Calculated properties

At the PBEsol on HSE06 bands with spin–orbit coupling level, half-Heusler NbIrGe (space group F4̄3m) shows a 300 K electron mobility averaged over x, y and z of 696.7 cm²/Vs and a μ_p at 300 K (isotropic average) of 120.0 cm²/Vs. According to PBEsol on HSE06 bands with spin–orbit coupling, wurtzite ZnS (strained +1.5% in shear between [0001] and [112̄0]) has a 300 K electron mobility averaged over x, y and z of 439.0 cm²/Vs and a μ_p at 300 K (isotropic average) of 38.86 cm²/Vs. Experiment gives unstrained ZnS (phase not stated) an electron mobility of 180 cm²/(V s) (300 K, high-purity) and a hole mobility of 10 cm²/(V s) (300 K, high purity). According to PBEsol on HSE06 bands with spin–orbit coupling, Al₄P₂AsSb (space group Amm2) (biaxially strained by +0.75% in the (001) plane) has a 300 K electron mobility averaged over x, y and z of 670.9 cm²/Vs, an average in-plane electron mobility at 300 K (strain plane) of 540.4 cm²/Vs, a μ_e at 300 K (⊥ strained plane) of 931.9 cm²/Vs, a μ_p at 300 K (isotropic average) of 328.7 cm²/Vs, an in-plane averaged hole mobility μ_h (strained plane, T = 300 K) of 394.1 cm²/Vs and a μ_h (300 K, perpendicular to the strained plane) of 197.9 cm²/Vs. At the PBEsol on HSE06 bands with spin–orbit coupling level, Ca₄PAsO (space group I4mm) shows a 300 K electron mobility averaged over x, y and z of 91.06 cm²/Vs, an in-plane (basal) electron mobility at 300 K of 113.6 cm²/Vs, a μ_n (∥ c, T = 300 K) of 45.90 cm²/Vs, a μ_p at 300 K (isotropic average) of 32.37 cm²/Vs, a basal-plane hole mobility at 300 K of 29.02 cm²/Vs and a hole mobility along the c axis at 300 K of 39.08 cm²/Vs. At the PBEsol on HSE06 bands with spin–orbit coupling level, Mg2HfZrN4 (space group P2/m) (+1.2% biaxial strain in the (010) plane) shows a 300 K electron mobility averaged over x, y and z of 230.9 cm²/Vs, an average in-plane electron mobility at 300 K (strain plane) of 225.1 cm²/Vs, a μ_e at 300 K (⊥ strained plane) of 242.6 cm²/Vs, a μ_p at 300 K (isotropic average) of 100.9 cm²/Vs, an in-plane averaged hole mobility μ_h (strained plane, T = 300 K) of 65.18 cm²/Vs and a μ_h (300 K, perpendicular to the strained plane) of 172.3 cm²/Vs. At the PBEsol on HSE06 bands with spin–orbit coupling level, KNaLiP (space group R3m) shows a 300 K electron mobility averaged over x, y and z of 271.1 cm²/Vs, an in-plane (basal) electron mobility at 300 K of 269.4 cm²/Vs and a μ_n (∥ c, T = 300 K) of 274.6 cm²/Vs. According to PBEsol on HSE06 bands with spin–orbit coupling, half-Heusler LiZnAs (space group F4̄3m) ([110] axis strained uniaxially by -2%) has a 300 K electron mobility averaged over x, y and z of 276.6 cm²/Vs, an electron mobility parallel to the applied stress at 300 K of 253.7 cm²/Vs, a mean transverse electron mobility (⊥ to the loading axis, 300 K) of 288.1 cm²/Vs, a μ_p at 300 K (isotropic average) of 288.4 cm²/Vs, a hole mobility parallel to the applied stress at 300 K of 518.3 cm²/Vs and a mean transverse hole mobility μ_h (⊥ loading axis, T = 300 K) of 173.4 cm²/Vs. Measurements on LiZnAs (F-43m) find a hole mobility of 30 cm²/(V s) (1e+17 carriers per cm³, 295 K, Hall mobility, Hall effect). Measurements on unstrained LiZnAs (F-43m) find an electron mobility of 4.8 cm²/(V s). According to PBEsol on HSE06 bands with spin–orbit coupling, SiC (space group Imm2) (at 2 gigapascals) has a 300 K electron mobility averaged over x, y and z of 1946 cm²/Vs. In experiments on SiC (hexagonal, P63mc) at ambient pressure, the electron mobility is 0.04 m²/(V s), or 400 cm²/(V s). At the PBEsol on HSE06 bands with spin–orbit coupling level, TaPtGa (space group F4̄3m) shows a 300 K electron mobility averaged over x, y and z of 544.6 cm²/Vs, an electron mobility parallel to the applied stress at 300 K of 544.6 cm²/Vs, a mean transverse electron mobility (⊥ to the loading axis, 300 K) of 544.6 cm²/Vs, a μ_p at 300 K (isotropic average) of 224.8 cm²/Vs, a hole mobility parallel to the applied stress at 300 K of 224.8 cm²/Vs and a mean transverse hole mobility μ_h (⊥ loading axis, T = 300 K) of 224.8 cm²/Vs. According to PBEsol on HSE06 bands with spin–orbit coupling, 4H-SnS₂ (biaxially strained by +1.5% in the (0001) plane) has a 300 K electron mobility averaged over x, y and z of 82.38 cm²/Vs, an average in-plane electron mobility at 300 K (strain plane) of 89.25 cm²/Vs, a μ_e at 300 K (⊥ strained plane) of 68.63 cm²/Vs, a μ_p at 300 K (isotropic average) of 10.57 cm²/Vs, an in-plane averaged hole mobility μ_h (strained plane, T = 300 K) of 2.384 cm²/Vs and a μ_h (300 K, perpendicular to the strained plane) of 26.95 cm²/Vs. Experimentally, SnS2 (P-3m1) has an electron mobility of 46 cm²/(V s) (single crystal, 298 K, n-type, vapor transport, annealed 500 C in <1 atm sulfur). According to PBEsol on HSE06 bands with spin–orbit coupling, Ga2AlN3 (space group Imm2) has a 300 K electron mobility averaged over x, y and z of 1222 cm²/Vs, an average in-plane electron mobility at 300 K (strain plane) of 1228 cm²/Vs, a μ_e at 300 K (⊥ strained plane) of 1209 cm²/Vs, a μ_p at 300 K (isotropic average) of 69.35 cm²/Vs, an in-plane averaged hole mobility μ_h (strained plane, T = 300 K) of 74.72 cm²/Vs and a μ_h (300 K, perpendicular to the strained plane) of 58.61 cm²/Vs. According to PBEsol on HSE06 bands with spin–orbit coupling, Si₂GeSn (space group Fmm2) (at 2 gigapascals) (remark: doubtful) has a 300 K electron mobility averaged over x, y and z of 3454 cm²/Vs. According to PBEsol on HSE06 bands with spin–orbit coupling, InN (space group F4̄3m) ([111] axis strained uniaxially by -2.4%) has a 300 K electron mobility averaged over x, y and z of 10830 cm²/Vs, an electron mobility parallel to the applied stress at 300 K of 11340 cm²/Vs and a mean transverse electron mobility (⊥ to the loading axis, 300 K) of 10570 cm²/Vs. When unstrained InN (zincblende, F-43m) is measured, the electron mobility is 220 cm²/(V s) (300 K). At the PBEsol on HSE06 bands with spin–orbit coupling level, CsRbMg₂P₂ (space group P4mm) shows a 300 K electron mobility averaged over x, y and z of 160.8 cm²/Vs, an in-plane (basal) electron mobility at 300 K of 178.6 cm²/Vs, a μ_n (∥ c, T = 300 K) of 125.1 cm²/Vs, a basal-plane hole mobility at 300 K of 21.13 cm²/Vs and a hole mobility along the c axis at 300 K of 3.595 cm²/Vs. At the PBEsol on HSE06 bands with spin–orbit coupling level, zinc-blende SiGe (space group F-43m) (+3% shear strain between [001] and [110]) shows a 300 K electron mobility averaged over x, y and z of 532.9 cm²/Vs and a μ_p at 300 K (isotropic average) of 3411 cm²/Vs. According to PBEsol on HSE06 bands with spin–orbit coupling, Si (space group C2/m) has a 300 K electron mobility averaged over x, y and z of 1504 cm²/Vs, an average in-plane electron mobility at 300 K (strain plane) of 1927 cm²/Vs, a μ_e at 300 K (⊥ strained plane) of 657.9 cm²/Vs, a μ_p at 300 K (isotropic average) of 2630 cm²/Vs, an in-plane averaged hole mobility μ_h (strained plane, T = 300 K) of 2166 cm²/Vs and a μ_h (300 K, perpendicular to the strained plane) of 3557 cm²/Vs. Measurements on Si (Fd-3m) find an electron mobility of 1500 cm²/(V s) (high purity). Measurements on Si (cubic, Fd-3m) find a hole mobility of 480 cm²/(V s) (300 K).